| compound | symmetry | system | functional | remark | result | experiment |
|---|---|---|---|---|---|---|
| PbRaCl2F2 | P4mm | - | HSE06 | - | computed E_g 5.0 eV | - |
| GaCd2CuTe4 | I-42m | (110) slab | band alignment (HSE06, as a correction to r2SCAN+rVV10) | - | band-edge margin for hydrogen production at pH 7 with the HSE06 hybrid functional 0.13 eV; band-edge overpotential for oxygen evolution χ(O₂) at pH 7 (HSE06) 0.15 eV; min(HER margin, OER margin) at pH = 7 (HSE06, most stable surface) 0.13 eV | - |
| PdNd4O7 | P-1 | - | r²SCAN | - | calculated density 7.33 g cm⁻³; formation energy ΔE_cp relative to the most competing phases 4 meV/atom | - |
| Ni3ZrSi2 | C2/m | - | r²SCAN | - | elongation of the Wulff polyhedron 1.02; flatness of the minimum-surface-energy crystal shape 1.03; fractional area of the dominant set of symmetry-equivalent faces on the Wulff polyhedron 35.9 %; area-averaged γ of the equilibrium crystal shape (ECS) 2.13 J m⁻²; formation energy at a particle size of 5 nm -0.548 eV/atom; Wulff shape sphericity Ψ 0.94 | - |
| Pd3Se4 | Cmcm | (010) surface | r²SCAN | - | ionisation energy 5.4 eV | - |
| orthorhombic bismuth selenide | Pnma | As_Se defect | r2SCAN+rVV10, against HSE06's band edges | - | energy separation between the deepest defect level and the nearest band edge 0.73 eV; donor ionization energy ΔE_D from the conduction band edge 0.73 eV; defect acceptor level above the valence band edge 0.80 eV; classical energy barrier to non-radiative capture at the defect 0.14 eV; acceptor-related emission peak energy 0.50 eV | - |
| NaRbS | P4/nmm | - | r2SCAN+rVV10 | - | total magnetic moment per atom 0.0 μB per atom | - |
| Hg12Cd11CrO24 | C2/m | (010) surface | r²SCAN | - | E_vac − E_F 3.6 eV | - |
| rhombohedral perovskite AlBiO3 | - | - | the Wannier-Mott model (on r2SCAN's masses and permittivity) | by the Wannier-Mott model | computed excitonic binding energy entering the optical bandgap 0.18 eV | - |
| TiK2Si3O9 | R3 | - | r²SCAN | - | modulus of rigidity (G) 43 GPa; Young's modulus E 101 GPa | - |
| GaCo6Mn5 | Immm | - | r²SCAN | - | V/N 11 Å³/atom | - |
| SnMgLa2O6 | P2_1/c | (111) slab | r²SCAN | - | surface formation energy 1.3 J m⁻² | - |
| MgCdO2 | R-3m | interstitial Cl | r²SCAN | with one O atom pushed out of its site, with the framework broken | Cl binding energy (one added atom) -5.10 eV | - |
| Hg3Te2Se | Cc | - | r²SCAN | - | V/N 33 Å³/atom | - |
| Al4CdAs4Se | R3m | - | r2SCAN+rVV10 | - | calculated density 4.21 g cm⁻³; formation energy ΔE_cp relative to the most competing phases 9 meV/atom; cohesive energy per atom 3.75 eV/atom | - |
| Sr3Al2O6 | I4/mmm | - | an optimally tuned hybrid (PBE-based, with a spin-orbit correction) | - | computed energy difference ΔE_g between the smallest direct and fundamental band gaps using the optimally tuned (OT) hybrid 0.22 eV | - |
| Al15InMg24N32 | P1 | - | r2SCANh | - | computed E_g 3.9 eV | - |
| InBiSe3 | Ama2 | - | G₀W₀@r2SCAN (with r2SCAN's spin-orbit coupling added) | - | computed smallest direct gap from G0W0 with spin-orbit coupling 1.84 eV; computed difference between the direct and fundamental band gaps (G0W0+SOC) 0.24 eV | - |
| HgMg2Te3 | Cc | - | r²SCAN | - | formation enthalpy -0.8 eV/atom | - |
| ordered Hg0.5Cd0.5Te | P-4m2 | - | evGW0 from r2SCAN | - | minimum vertical QP gap in eigenvalue-only self-consistent GW with fixed W (evGW0) 0.79 eV | - |
| Ga15BAs12P4 | R3m | - | r2SCANh | - | total magnetic moment per atom 0.0 μB per atom | - |
| Ir3Cr | Pm-3m | - | r²SCAN | - | total magnetic moment per atom 0.3 μB per atom | - |
| CsPb2I5 | I4/mcm | - | r2SCAN+rVV10 | - | V/N 40 Å³/atom | - |
| MnLaSrSbO6 | P2_1 | - | r2SCAN+U | - | formation enthalpy -2.7 eV/atom | - |
| MgCs2Cl4 | I4/mmm | - | r²SCAN | - | compression modulus 21 GPa | - |
| Cs4AuCl3 | Cmmm | - | r2SCAN+rVV10 | - | compression modulus 15 GPa | - |
| Bi2Sr2Se5 | P-3m1 | - | HSE06+D3 | - | computed direct band gap 1.13 eV; bandgap calculated with spin–orbit coupling (SOC) 0.43 eV; calculated density 6.47 g cm⁻³; formation energy ΔE_cp relative to the most competing phases 42 meV/atom | - |
| Ga2NiZr6 | P-62m | element: Zr, temperature: 1200, vacancies: 2 | PET-OMat, by classical dynamics | an upper limit | log₁₀ of the zirconium self-diffusion coefficient (or its upper limit) from molecular dynamics with a universal machine-learning potential at 1200 K with 2% of Zr sites vacant -8.13 cm²/s | - |
| In3ScS6 | R3 | - | HSE06 | - | computed direct band gap 2.51 eV | - |
| silver antimony telluride (AgSbTe2) | R-3m | - | GGA-PBEsol | - | compression modulus 61 GPa | AgSbTe2 (rocksalt (B1), disordered Ag/Sb, Fm-3m): bulk modulus 45 GPa (powder, 300 K, high-pressure X-ray diffraction) |
| Ga2In6PtO8 | Fm-3m | - | r²SCAN | - | formation enthalpy -1.7 eV/atom | - |
| β-HfNBr | R-3m | scheme: MBD-FI, parts: layers | HSE06+MBD-FI (on r2SCAN+rVV10's structures) | - | HSE06 exfoliation energy per unit area with many-body dispersion (MBD-FI) 12.6 meV/Å² | - |